DFT results

crystal; space group; case; lab value; functional; remark; result
rhombohedral barium titanate; -; -; BaTiO3 (P4mm): band gap 3.2 eV; hybrid DFT (HSE06); -; calculated band gap 4.0 eV
CdFe15TiGe7O32; Cm; -; -; r2SCAN+U; -; net magnetization 0.0 μB per atom
aluminum arsenite (AlAsO3); C2/c; -; -; r2SCAN+rVV10; -; "D_calc 4.60 g/cm³; energy of cohesion 5.30 eV per atom"
TiW2O6; P42/mnm; -; -; DFT (r2SCAN); -; mean atomic volume 11 A^3/atom
VO(AsO4); P4/n; -; -; a fit to the RPA's screening (on r2SCAN's bands); -; range-separation parameter μ 1.37 Å⁻¹
ordered Zr0.5Ti0.5Sn2; F222; -; -; r2SCAN+rVV10; -; mean atomic volume 22 A^3/atom
Ti2WAl; Fm-3m; (331) facet; -; DFT (r2SCAN); -; work function φ 4.2 eV
Ca3GeS4; Pmmn; -; -; hybrid DFT (HSE06); -; formation energy -1.7 eV per atom
chalcopyrite CuBS2; -; -; -; r2SCANh; -; mean atomic volume 14 A^3/atom
Ca2HgGa; P21/m; -; -; DFT (r2SCAN); -; "D_calc 5.43 g/cm³; ΔE vs. competing phases 43 meV atom⁻¹; energy of cohesion 2.39 eV per atom; DOS at the Fermi level 0.57 per eV per atom"
NiTi6S14; R-3; -; -; HSE06+D3; -; net magnetization 0.0 μB per atom
BiZn6IO12; Pa-3; -; -; hybrid DFT (HSE06); -; calculated band gap 2.0 eV
Na8Al6HSi6O26Br; P1; -; -; derived from HSE06, and from the study of self-trapping (r2SCAN, with the carrier's self-interaction removed), with any spin-orbit correction; -; calculated bandgap with any SOC correction, minus the depth of the hole polaron level 1.16 eV
Ti16Ru15Sb; Fm-3m; dilute Sb solute; -; DFT (r2SCAN); with the Sb on Ti; "solution energy E_sol of the solute -0.55 eV; enthalpy of solution of the dopant at saturation 0.03 eV; change in supercell volume induced by a single dopant atom 4.0 Å^3; solute-vacancy binding energy 0.29 eV"
Ti2Ni3Sb3; Imm2; -; -; DFT (r2SCAN); -; net magnetization 0.0 μB per atom
Mo7MnGe8Si8; I4mm; -; -; DFT (r2SCAN); -; net magnetization 0.0 μB per atom